DFT results

Task: estimate the HSE12 result for a (010)-oriented surface of Sr5CaO6 in C2/m (16.1 Å film).
Answer: theoretical E_g 3.1 eV

Task: estimate the DFT-r2SCAN result for a Zn atom occupying an Au lattice site (Zn_Au) in CaYAuAg in F-43m (1 in 8).
Answer: cell parameter a 7.213 Å, doped-site bond distance d_avg, averaged over the 8 nearest neighbours 3.145 Å and change in cell volume per atom 0.248 %

Task: estimate the PET-MAD-S 1.6 (machine-learned potential) result for Ru2ZnAl3 in P4/mmm.
Answer: bulk modulus B_0 154 GPa

Task: estimate the PET-MAD-S 1.6 (machine-learned potential) result for CsK3Ac4Cl16 in R-3m.
Answer: bulk modulus B_0 27 GPa

Q: What does DFT-r2SCAN give for W3MoCr2 in P4/mmm?
A: The cell volume per atom is 14 Å³/atom.

Task: estimate the DFT-PBEsol result for a P atom occupying an O lattice site (P_O) (site 4 of 4) in YScTa2O8 in C2 (1 in 16).
Answer: total spin moment m_s of the cell 0.999 μ_B and maximum spin magnetic moment on a single atom 0.293 μ_B

Task: estimate the MS-B86bl result for YMnFeGe2 in I-4m2.
Answer: net spin moment 1.0 μ_B/atom

Q: What does DFT-PBEsol give for an Au atom occupying a Ru lattice site (Au_Ru) (8-fold site) in Y3Ru3Zn8 in C2/m (1 in 6)?
A: The DOS within ~0.4 eV of E_F is 0.637 states/eV per atom.

Q: What does SevenNet-l3i5 (machine-learned potential) give for a (100)-oriented surface of SrCuNiP2 in I-4m2 (12.0 Å film)?
A: The surface energy γ is 0.7 J/m2.

Q: What does HSEsol give for Zr2Rh2InGa in Amm2 (remark: doubtful: it includes the strain energy of another functional's geometry)?
A: The ZrRhGa–ZrRhIn mixing energy (P-6m2 endmembers as reference) is 24.79 meV atom⁻¹.

Q: What does MACE-MPA-0 (machine-learned potential) give for Ni2AuSn2Sb2 in R-3m?
A: The ΔH_f is -0.2 eV atom⁻¹.

Task: estimate the DFT-HSE06 result for a (010)-oriented surface of Li3SbNi2O6 in C2/m (4.5 Å film).
Answer: mean NN distance 1.976 Å, z_max − z_min of the slab's atomic positions 2.759 Å and shortest interatomic distance 1.961 Å

Task: estimate the DFT-PBEsol result for LaCoPoO6 in P312.
Answer: average electron effective mass 1.34 m0

Task: estimate the DFT-r2SCAN result for a neutral missing O atom (v_O) (site 3 of 3) in wattersite CrHg5O6 (24-atom cell, from the pure elements).
Answer: ΔE_f 1.5 eV

Task: estimate the r²SCAN+rVV10 result for CrCuAl in P4/nmm.
Answer: DOS within ~0.4 eV of E_F 0.410 states/eV per atom

Q: What does AM05 give for a neutral Sb-on-P antisite (site 5 of 5) in In4Al4P5Sb3 in Pm (64-atom cell, from the pure elements) (remark: doubtful: it includes the strain energy of another functional's geometry)?
A: The ΔE_f is 0.7 eV.

Q: What does BEEF-vdW give for the (001) surface of Sr2O5I in C2 (11.3 Å film) (remark: doubtful: it includes the strain energy of another functional's geometry)?
A: The surface energy γ is 0.5 J/m2.

Task: estimate the r²SCAN+SOC result for a (001)-oriented surface of Zr5Te4 in I4/m (3.8 Å film) (remark: doubtful: it includes the strain energy of another functional's geometry).
Answer: surface energy γ 1.1 J/m2

Task: estimate the PET-MAD-S 1.6 (machine-learned potential) result for HfZr4C4 in I4/m.
Answer: elastic modulus C44 113.7 GPa, ν_H 0.192, polycrystalline longitudinal elastic wave velocity v_l 6.719 km/s, transverse acoustic velocity v_T in polycrystalline form 4.151 km/s and Debye temperature from elastic constants 559.6 K

Task: estimate the rev-vdW-DF2 result for a (100)-oriented surface of Rb2SrSnTe4 in I-42m (13.0 Å film) (remark: doubtful: it includes the strain energy of another functional's geometry).
Answer: surface energy γ 0.3 J/m2

Task: estimate the DFT-PBEsol result for a (10-10)-oriented surface of Hf2GaN in P6_3/mmc (8.3 Å film).
Answer: DOS within ~0.2 eV of E_F 0.568 states/eV per atom

Q: What does DFT-r2SCAN give for a neutral Ag-on-As antisite defect (Ag_As) in AgAsO3 in R-3 (30-atom cell, from the pure elements)?
A: The ΔE_f is 5.9 eV.

Experiment gives Ag3In (Pm-3m) a = 4.144 Å (diffraction).
Task: estimate the DFT-r2SCAN result for alpha′-Ag3In in Pm-3m.
Answer: cell parameter a 4.191 Å, mass per unit volume 9.891 g/cc, mean NN distance 2.963 Å and shortest interatomic distance 2.963 Å

Task: estimate the r²SCAN+rVV10 result for a neutral missing Se atom (v_Se) (site 2 of 4) in Pt5SSe4Te5 in P3m1 (45-atom cell).
Answer: average outward displacement of the defect's nearest neighbors -0.079 Å and maximum change in position of a host atom 0.337 Å